PBEsol run on Se1 Sn1, sheet, +1% biaxial strain in its plane (remark: doubtful) finished: longest center-to-vertex distance in the Sn coordination polyhedron = 3.095 Å
r2SCAN run on K2ReF4Cl2 in P4/mmm, at 6 GPa finished: total magnetic moment per atom = 0.24 Bohr magnetons per atom
PBE run on CuSbOS in R3m, at 8 GPa finished: softest optical mode frequency at q = 0 (negative if unstable) = 71.98 cm^-1, relative permittivity εr (electronic contribution, averaged over directions) = 11.51, static refractive index n(0) averaged over directions = 3.393
PBE run on ordered W0.25Mo0.75N in #187, +1.12% shear strain between [11-20] and [1-100] finished: theoretical bandgap energy = 0.00 eV
SevenNet-l3i5 (machine-learned potential) run on C2 Ge2 Si3 Zr1 in #156 (remark: doubtful: it includes the strain energy of another functional's geometry) finished: enthalpy of formation = 0.05 eV per atom
MACE-MPA-0 (machine-learned potential) run on B1 C2 V1 in #160 finished: average volume per atom = 8.9 Å³/atom
PBEsol run on Al1 As2 In3 N2 in #6, -2.25% uniaxial strain along [100] finished: longest center-to-vertex distance in the Al coordination polyhedron = 2.019 Å, mean transverse normal strain = 0.785 %
PBE run on B1 Fe1 Ni1 in #38, +1% uniaxial strain along [001] finished: longest center-to-vertex distance in the Fe coordination polyhedron = 2.705 Å, mean transverse normal strain = -0.286 %
PBE run on In2NAs in P-4m2 finished: softest optical mode frequency at q = 0 (negative if unstable) = 67.93 cm^-1
r2SCAN run on TiSiN2O in Cc finished: theoretical bandgap energy = 2.76 eV
r2SCAN run on CuAu-ordered GaSb0.5As0.5, +0.75% biaxial strain in the (100) plane finished: lattice constant c = 5.947 Å, mass density = 5.364 g cm⁻³, mean nearest-neighbour distance = 2.536 Å, shortest As–neighbor distance in the first coordination shell = 2.504 Å, longest center-to-vertex distance in the As coordination polyhedron = 2.514 Å, strain perpendicular to the (100) plane = -0.370 %
PBE+D4 run on 4H-CdI2 finished: theoretical bandgap energy = 2.16 eV; vs experimental value: band gap = 3.47 eV (an indirect gap, at an unstated temperature, from the absorption edge)
r2SCAN run on Co2 F9 Mg1 Na3 in #123 finished: max. atomic spin moment ms = 2.760 μB
r2SCAN+D3(BJ) run on Al1 Ga5 N6 in #187 (remark: doubtful: it includes the strain energy of another functional's geometry) finished: enthalpy of formation = -0.25 eV per atom
PET-OMat-S (machine-learned potential) run on Fe2 Pd5 Pt1 in #123 finished: enthalpy of formation = -0.13 eV per atom
LDA run on Si2N2O in Cmc21 finished: theoretical Eg^dir = 4.953 eV